DFT results

compound  symmetry  system  method  remark  result  observed
ordered Hf₀.₇₅Zr₀.₂₅O₂  P1, No. 1  biaxially strained by +0.5% in the (001) plane  MACE-MPA-0 (machine-learned potential)  -  cell volume per atom 11.5 A^3/atom  -
VHfW₂S₈  Pmm2, No. 25  -  GGA-PBE  doubtful: it includes the strain energy of another functional's geometry  formation energy per atom -0.87 eV per atom  -
Ni₆Ir₂GeSi₇  Pm, No. 6  biaxially strained by +1% in the (001) plane  r²SCAN  -  cell volume per atom 12.9 A^3/atom  -
beta-Si3N4  P63/m  at 9 GPa  HSE06@PBE  -  calculated smallest direct gap 6.163 eV  Si3N4 (Fd-3m) at ambient pressure: band gap = 5.05 eV